Compound; Symmetry; measured; Functional; Remark; Result
trigonal Ga4 Ge1 S4 Si1; P3m1; -; r2SCAN+D4; -; "conduction-band density of states effective mass 0.23 m_0; minimum interband spacing to the next-higher band over near-edge electron states 0.35 eV; electron effective mass in the lightest direction 0.22 m_0; maximum directional electron effective mass 0.29 m_0; CB to CB+1 separation ΔE at the CBM k-point 0.47 eV; valence-band DOS effective mass 1.16 m_0"
rhombohedral Se3 Sn1 Sr1 Tl2; R3m; -; r2SCAN+rVV10; -; magnetization M 0.00 Bohr magnetons per atom
LiTi2Al5; I4/mmm; -; r²SCAN; -; cell volume per atom 15.4 Å³ per atom
Li7Sn2; Cmmm; -; r²SCAN; -; magnetization M 0.00 Bohr magnetons per atom
3R-CuAlO2; -; density = 5.104 g/cm³ (rhombohedral, X-ray); r²SCAN; -; "ρ 5.14 g/cm3; E_compound − E_competing phases -27 meV/atom; crystal binding energy relative to isolated atoms 5.58 eV atom⁻¹"
Tl4PbO3; R-3m; -; HSE06; -; calculated smallest direct gap 0.83 eV
Lu3Ni3B2H; P-62m; -; a learned potential, which relaxed it where DFT didn't; -; "equilibrium volume predicted by a machine-learned interatomic potential 14.41 Å³ per atom; formation energy E_f from a purely MLIP-based relaxation -0.334 eV atom⁻¹; energy above hull after MLIP-only relaxation 293 meV/atom"
tetragonal Br6 Cr1 Mn1 Rb2; I4/m; -; r2SCAN+U+rVV10; -; magnetization M 0.00 Bohr magnetons per atom
trigonal Ca1 Ir2 P2 Th1; P-3m1; -; r²SCAN; -; magnetization M 0.00 Bohr magnetons per atom
hexagonal C1 Cd1 Zr2; P63/mmc; -; r²SCAN; -; cell volume per atom 18.4 Å³ per atom
monoclinic Ba1 I4 In1 Rb1; Cc; -; G0W0 from r2SCAN (with r2SCAN's spin-orbit coupling added); -; "calculated E_g^dir (G0W0+SOC) 4.47 eV; calculated E_g,dir − E_g (G0W0+SOC) 0.05 eV"
Li2ZnGeS4; Pmn21; -; r2SCAN with independent particles and HSE06's gap; -; "independent-particle electronic dielectric constant 4.67; Abbe number 19.6; polarization anisotropy of the absorption onset 0.38 eV; absorption coefficient at 589 nm 0.00 per μm"
tetragonal Bi3 Mg4 Na4 Sb1; P4mm; -; r2SCAN+rVV10; -; formation energy per atom -0.55 eV atom⁻¹
beta-Mg3As2; -; -; r2SCAN with independent particles and HSE06's gap, where absorption reaches 1 per μm; by direct transitions alone, 0.58 eV above the indirect gap; absorption onset (α = 1 μm⁻¹) 2.12 eV
orthorhombic Br2 Se2; Aea2; volume = 31.48 Å³/atom (diffraction); r2SCAN+rVV10; -; cell volume per atom 32.0 Å³ per atom
YCo2BeSi; P4/mmm; -; GGA-PBEsol; -; "logarithmic average phonon frequency ω_log 23.5 meV; λ⟨ω²⟩ 280 meV²"